Calculated properties

Compound, Symmetry, System, Theory, Remark, Result, observed
BiSb3Se2TeS3, -, sheet, HSE06@PBE, doubtful, electron affinity 4.32 eV, -
C3PbSi2, Imm2, -, GGA-PBE, -, formation energy 0.38 eV/atom, -
MnO4V, Cmmm, -, rev-vdW-DF2, -, density of states within about 0.2 eV of the Fermi level 0.504 states/eV per atom; spin polarisation near the Fermi level -28.36 %; largest spin moment on one atom 2.567 μB, -
InO4ScZn, R3m, -, r²SCAN, -, theoretical smallest direct gap 2.365 eV, -
IrSi2Ti (0 1 0) surface, Pmc21, 4.7 Å thick film, GGA-PBE, -, surface energy 1.44 J/m2, -
AgAs2CuTe2, Pmn21, "substitutional Br on the Te site (next to 3 Ag and 1 As), 1/8 substitution", GGA-PBE, -, substitution energy -0.04 eV, -
TaNbC2, P-6m2, -, GGA-PBE, without LO-TO splitting, highest zone-center phonon 677 cm-1, -
C7Si, P-42m, "substitutional H on the C site (site 1 of 3), (001)-oriented, in-plane biaxial strain of +0.8%, 1 of 28 sites doped", DFT-LDA, doubtful: it includes the strain energy of another functional's geometry, substitution energy 0.55 eV, -
body-centered tetragonal In (0 0 1) surface, -, 4.6 Å thick film, GGA-PBE, -, mean distance to the nearest neighbour 3.283 Å; distance between the film's outermost nuclei 2.196 Å; shortest distance between two atoms 3.283 Å, -
Ta2O5, Pmmn, "(010) surface, 19.5 Å film", vdW-DF-C09, -, theoretical smallest direct gap 1.843 eV, "bulk Ta2O5 (Amm2): band gap 4.0 eV (powder, diffuse reflectance)"
O6Sr2TiZr (1 0 0) surface, I4/m, 5.6 Å thick film, r²SCAN, -, electron affinity 1.59 eV, -
tetragonal InTe2Tl (1 0 0) surface, -, 12.6 Å thick film, r²SCAN, -, electron affinity 4.40 eV, -
C, R-3m, "sheet, 2-layer slab", r²SCAN, doubtful, work function 4.29 eV, "C (single-layer graphene, P63/mmc): work function 4.57 eV (monolayer)"
GeSi2N4, I-42d, "neutral N vacancy, 28-atom cell", HSE, -, theoretical widest gap near the Fermi level 1.388 eV; theoretical gap between filled and empty levels 0.808 eV; net spin moment of the cell 0.998 μB; largest spin moment on one atom 0.226 μB, -
rock-salt SnSe, Fm-3m, "(001) surface, 6.0 Å film", GGA-PBE, -, ionization potential 4.16 eV, "SnSe (orthorhombic (GeS-type, Pnma)): ionisation energy 4.92 eV ((100) face, XPS secondary cut-off)"
In3N4Sc, Pm-3m, -, PET-OMAD-S (machine-learned potential), -, bulk modulus 183 GPa, -
Fe5Ni4Pt (1 1 0) surface, Pmmm, 6.3 Å thick film, GGA-PBE, -, work function 4.90 eV, -
Ga2Al3Sb5, R3m, -, GGA-PBE, -, volume 30.2 Å³/atom, -
orthorhombic Ca2Si, Pnma, "substitutional Co on the Ca site (4-fold site), 1/16 substitution", r²SCAN, doubtful: it includes the strain energy of another functional's geometry, substitution energy 2.21 eV, -
GaInO4Zn, R3m, "neutral Zn on the Ga site, 28-atom supercell", GGA-PBE, "doubtful: the moment doesn't fit the electron count, so bands are partly filled on this k-mesh", net spin moment of the cell 0.811 μB; largest spin moment on one atom 0.144 μB, -
CGe5Si2, P-42m, -, PET-OMat-S (machine-learned potential), -, shear modulus (Hill average) 53.50 GPa; Young's modulus (Hill average) 131.4 GPa; energy of mixing from Si3Ge5 and Ge5C3 in the P-43m structure 86.65 meV/atom; Poisson's ratio (Hill average) 0.229; Vickers hardness (empirical estimate) 8.078 GPa; longitudinal speed of sound in a polycrystal 5.773 km/s, -
K2NbO6Ta, P4/mmm, -, GGA-PBE, -, theoretical widest gap near the Fermi level 1.568 eV; theoretical gap between filled and empty levels 1.568 eV, KTa0.5Nb0.5O3 (alloy): band gap 3.6 eV
AlN4Sc2Y (0 1 0) surface, Cm, 4.7 Å thick film, revPBE, -, theoretical band gap 0.00 eV, -
PdNi3, Pmmm, -, MACE-MPA-0 (machine-learned potential), without LO-TO splitting, highest zone-center phonon 243 cm-1, -